1. Sn<sub>3</sub>PbO<sub>8</sub> (Immm, No. 71): PBEsol G<sub>H</sub> 73.58 GPa, Hill Young's modulus E<sub>H</sub> 193.6 GPa, largest normal-mode wavenumber at the simulation cell's Brillouin-zone center 705.4 cm^-1, Hill-averaged Poisson ratio 0.315, longitudinal acoustic velocity (polycrystalline average) 6.014 km s⁻¹, transverse elastic wave velocity in the polycrystal 3.123 km s⁻¹
2. AgCu2Sn (P-6m2): PET-OMat-S (machine-learned potential) G<sub>H</sub> 13.59 GPa, Hill Young's modulus E<sub>H</sub> 38.60 GPa, elastic constant C<sub>11</sub> 90.64 GPa, elastic constant C<sub>12</sub> 80.76 GPa, elastic constant C<sub>13</sub> 66.13 GPa, elastic constant C<sub>33</sub> 121.6 GPa
3. α-KHF<sub>2</sub> (I4/mcm, No. 140), under 8 GPa pressure: PET-OMAD-S (machine-learned potential) G<sub>H</sub> 13.99 GPa, Hill Young's modulus E<sub>H</sub> 39.17 GPa, elastic constant C<sub>11</sub> 96.27 GPa, elastic constant C<sub>12</sub> 66.90 GPa, elastic constant C<sub>13</sub> 48.47 GPa, elastic constant C<sub>33</sub> 76.90 GPa
4. ScInAl<sub>2</sub>N<sub>4</sub> (R3m, No. 160): PET-MAD-S 1.6 (machine-learned potential) G<sub>H</sub> 144.6 GPa, Hill Young's modulus E<sub>H</sub> 358.4 GPa, elastic constant C<sub>11</sub> 449.2 GPa, elastic constant C<sub>12</sub> 151.9 GPa, elastic constant C<sub>13</sub> 86.26 GPa, elastic constant C<sub>33</sub> 516.8 GPa
5. Cd<sub>4</sub>SeS<sub>3</sub> (Cm, No. 8): PBEsol G<sub>H</sub> 16.44 GPa, Hill Young's modulus E<sub>H</sub> 45.11 GPa, largest normal-mode wavenumber at the simulation cell's Brillouin-zone center 288.4 cm^-1, E<sub>mix</sub> (ref. CdSe and CdS, both P63mc) 5.143 meV atom⁻¹, Hill-averaged Poisson ratio 0.372, longitudinal acoustic velocity (polycrystalline average) 3.996 km s⁻¹
6. chalcopyrite AgAlTe<sub>2</sub>: PET-OMAD-S (machine-learned potential) G<sub>H</sub> 16.31 GPa, Hill Young's modulus E<sub>H</sub> 43.89 GPa, elastic constant C<sub>11</sub> 62.76 GPa, elastic constant C<sub>12</sub> 40.91 GPa, elastic constant C<sub>13</sub> 40.55 GPa, elastic constant C<sub>33</sub> 58.17 GPa
7. CuAu-ordered Ga<sub>2</sub>AsP: PBEsol G<sub>H</sub> 47.98 GPa, Hill Young's modulus E<sub>H</sub> 119.0 GPa, elastic constant C<sub>11</sub> 149.1 GPa, elastic constant C<sub>12</sub> 26.33 GPa, elastic constant C<sub>13</sub> 53.98 GPa
8. Al<sub>2</sub>PAs (P-4m2, No. 115): PET-OMAD-S (machine-learned potential) G<sub>H</sub> 38.87 GPa, Hill Young's modulus E<sub>H</sub> 99.43 GPa, elastic constant C<sub>11</sub> 135.1 GPa, elastic constant C<sub>12</sub> 33.19 GPa, elastic constant C<sub>13</sub> 57.51 GPa, elastic constant C<sub>33</sub> 108.7 GPa
9. ScGaPAs (R3m), on the lattice of InGaPAs: LDA G<sub>H</sub> 8.33 GPa, Hill Young's modulus E<sub>H</sub> 24.08 GPa, elastic constant C<sub>11</sub> 99.82 GPa, elastic constant C<sub>12</sub> 54.90 GPa, elastic constant C<sub>13</sub> 58.36 GPa
10. TiTaCu<sub>2</sub> (Pmmm, No. 47): PET-OMat-S (machine-learned potential) G<sub>H</sub> 39.61 GPa, Hill Young's modulus E<sub>H</sub> 108.6 GPa, Hill-averaged Poisson ratio 0.370, longitudinal acoustic velocity (polycrystalline average) 4.375 km s⁻¹, transverse elastic wave velocity in the polycrystal 1.984 km s⁻¹, elastic Debye temperature θ<sub>D</sub> 272.0 K
11. InBP<sub>2</sub> (R3m, No. 160): PET-OMAD-S (machine-learned potential) G<sub>H</sub> 44.42 GPa, Hill Young's modulus E<sub>H</sub> 114.0 GPa, elastic constant C<sub>11</sub> 124.6 GPa, elastic constant C<sub>12</sub> 48.76 GPa, elastic constant C<sub>13</sub> 62.33 GPa, elastic constant C<sub>33</sub> 230.0 GPa
12. Sr4TeSe3 (Pm-3m): PET-OMAD-S (machine-learned potential) G<sub>H</sub> 25.88 GPa, Hill Young's modulus E<sub>H</sub> 65.28 GPa, largest normal-mode wavenumber at the simulation cell's Brillouin-zone center 169.9 cm^-1, E<sub>mix</sub> (ref. SrSe and SrTe, both Fm-3m) 30.11 meV atom⁻¹, Hill-averaged Poisson ratio 0.261, longitudinal acoustic velocity (polycrystalline average) 4.118 km s⁻¹
13. antifluorite K<sub>2</sub>O (Fm-3m, No. 225): PBEsol G<sub>H</sub> 14.18 GPa, Hill Young's modulus E<sub>H</sub> 36.94 GPa, elastic constant C<sub>11</sub> 67.43 GPa, elastic constant C<sub>12</sub> 12.98 GPa, elastic constant C<sub>44</sub> 8.88 GPa
14. Mg4SnSi (P4/mmm): PBEsol G<sub>H</sub> 33.79 GPa, Hill Young's modulus E<sub>H</sub> 82.63 GPa, largest normal-mode wavenumber at the simulation cell's Brillouin-zone center 311.6 cm^-1, E<sub>mix</sub> (ref. Mg<sub>2</sub>Si and Mg<sub>2</sub>Sn, both Fm-3m) 17.51 meV atom⁻¹, Hill-averaged Poisson ratio 0.223, longitudinal acoustic velocity (polycrystalline average) 5.707 km s⁻¹
15. ZnAl<sub>2</sub>Se<sub>4</sub> (I-4, No. 82): PBEsol G<sub>H</sub> 25.67 GPa, Hill Young's modulus E<sub>H</sub> 64.15 GPa, elastic constant C<sub>11</sub> 62.68 GPa, elastic constant C<sub>12</sub> 30.16 GPa, elastic constant C<sub>13</sub> 33.45 GPa, elastic constant C<sub>33</sub> 65.09 GPa
16. rock-salt CsCl (Fm-3m): PBE G<sub>H</sub> 6.07 GPa, Hill Young's modulus E<sub>H</sub> 15.65 GPa, E − E(CsCl-type) -47.33 meV atom⁻¹, Hill-averaged Poisson ratio 0.288, longitudinal acoustic velocity (polycrystalline average) 2.538 km s⁻¹ [measured: CsCl (CsCl type, Pm-3m): longitudinal speed of sound 2.809 km/s (298 K, Hill average from single-crystal constants, ultrasonic pulse); CsCl (Pm-3m): shear modulus 10 GPa; CsCl (cubic, Pm-3m): Young's modulus 25 GPa (293 K, polycrystal average from single-crystal data), Poisson's ratio 0.27 (293 K, polycrystal average from single-crystal data)]
17. YMg<sub>2</sub>B<sub>6</sub> (R-3m, No. 166): PET-OMAD-S (machine-learned potential) G<sub>H</sub> 125.9 GPa, Hill Young's modulus E<sub>H</sub> 297.1 GPa, largest normal-mode wavenumber at the simulation cell's Brillouin-zone center 739.4 cm^-1, E<sub>mix</sub> (ref. YB<sub>2</sub> and MgB<sub>2</sub>, both P6/mmm) 37.02 meV atom⁻¹, Hill-averaged Poisson ratio 0.180, longitudinal acoustic velocity (polycrystalline average) 9.481 km s⁻¹
18. Zr<sub>3</sub>TiN<sub>4</sub> (Pm-3m, No. 221): PET-OMAD-S (machine-learned potential) G<sub>H</sub> 135.4 GPa, Hill Young's modulus E<sub>H</sub> 342.0 GPa, largest normal-mode wavenumber at the simulation cell's Brillouin-zone center 528.3 cm^-1, E<sub>mix</sub> (ref. TiN and ZrN, both Fm-3m) 51.50 meV atom⁻¹, Hill-averaged Poisson ratio 0.263, longitudinal acoustic velocity (polycrystalline average) 7.774 km s⁻¹
19. Li<sub>2</sub>PdO<sub>2</sub> (Immm, No. 71), uniaxial [010] strain of -1.5%: PBEsol G<sub>H</sub> 46.93 GPa, Hill Young's modulus E<sub>H</sub> 122.4 GPa, energy difference ΔE with respect to the unstrained lattice 0.966 meV atom⁻¹, axial stress under uniaxial loading (tensile positive) -1.974 GPa, Hill-averaged Poisson ratio 0.303
20. rock-salt MgS, uniaxial [110] strain of +3%: PBEsol G<sub>H</sub> 52.23 GPa, Hill Young's modulus E<sub>H</sub> 126.5 GPa, energy difference ΔE with respect to the unstrained lattice 6.027 meV atom⁻¹, axial stress under uniaxial loading (tensile positive) 3.684 GPa, Hill-averaged Poisson ratio 0.211
21. CdS (P6<sub>3</sub>/mmc, No. 194): PET-OMAD-S (machine-learned potential) G<sub>H</sub> 15.74 GPa, Hill Young's modulus E<sub>H</sub> 44.25 GPa, E − E<sub>WZ</sub> 132.9 meV atom⁻¹, Hill-averaged Poisson ratio 0.405, longitudinal acoustic velocity (polycrystalline average) 4.063 km s⁻¹, transverse elastic wave velocity in the polycrystal 1.621 km s⁻¹ [measured: CdS (P63mc): Young's modulus 42 GPa; CdS (hexagonal, P63mc): shear modulus 15 GPa (293 K, polycrystal average from single-crystal data), Poisson's ratio 0.38 (293 K, polycrystal average from single-crystal data); CdS (hexagonal, class 6mm, P63mc): transverse speed of sound 1800 m/s, or 1.8 km/s (piezoelectrically stiffened shear mode v4D); CdS (hexagonal, point group 6mm, P63mc): longitudinal speed of sound 4500 m/s (single crystal, extensional mode)]
22. CsCl-type CsI (Pm-3m, No. 221): PBEsol G<sub>H</sub> 7.87 GPa, Hill Young's modulus E<sub>H</sub> 19.58 GPa, elastic constant C<sub>11</sub> 24.80 GPa, elastic constant C<sub>12</sub> 6.71 GPa, elastic constant C<sub>44</sub> 7.17 GPa, Hill-averaged Poisson ratio 0.244 [measured: shear modulus 7.1 GPa (cubic, polycrystal, 293 K), Young's modulus 18 GPa (cubic, 293 K, polycrystal average from single-crystal data), C11 24.5 GPa (CsCl structure, single crystal, 298 K, adiabatic, ultrasonic), C12 6.61 GPa (CsCl type, single crystal, 298 K, adiabatic), C44 6.29 GPa (CsCl type, single crystal, 298 K), Poisson's ratio 0.268 (CsCl structure, polycrystal, 298 K, Voigt-Reuss-Hill average of single-crystal constants, from single-crystal elastic constants)]
23. cubic BN: PBEsol G<sub>H</sub> 388.2 GPa, Hill Young's modulus E<sub>H</sub> 872.0 GPa, elastic constant C<sub>11</sub> 792.2 GPa, elastic constant C<sub>12</sub> 182.2 GPa, elastic constant C<sub>44</sub> 456.2 GPa [measured: shear modulus 405 GPa (cubic, polycrystal, 298 K, binderless sintered, grain size 2-12 um), Young's modulus 850 GPa (cubic, polycrystal, bulk, 100 nm indent depth, nanoindentation), C11 820 GPa (cubic (c-BN)), C12 190 GPa, C44 480 GPa (cubic)]
24. Zn2SeO (P-4m2): PET-OMAD-S (machine-learned potential) G<sub>H</sub> 29.20 GPa, Hill Young's modulus E<sub>H</sub> 79.15 GPa, largest normal-mode wavenumber at the simulation cell's Brillouin-zone center 398.1 cm^-1, Hill-averaged Poisson ratio 0.355, longitudinal acoustic velocity (polycrystalline average) 4.767 km s⁻¹, transverse elastic wave velocity in the polycrystal 2.260 km s⁻¹